Simulation summary

Calculations on Cd1 Se5 Zn4 [R3m] with rev-vdW-DF2 yield a calculated smallest direct gap of 0.619 eV. In experiments on Cd0.2Zn0.8Se (alloy, zincblende, F-43m), the band gap is 2.37 eV (film, 300 K, spectroscopic ellipsometry). Calculations on the (001) surface of KO4Cl [Pnma] (7.4 Å film) with PBE+D3 yield an ionization potential of 7.40 eV.